Formula & Symmetry & Case & Method & Result & expt. \\
\hline
orthorhombic perovskite lanthanum gallate & - & - & PBEsol & theoretical widest DOS gap near the Fermi level E$_F$ 3.675 eV; theoretical occupied-unoccupied gap 3.675 eV & band gap = 4.4 eV \\
Mg2FeCu7In2 & Cmm2 & close pair & r2SCAN & shortest Fe···Fe pair distance d$_{min}$ 2.408 Å & - \\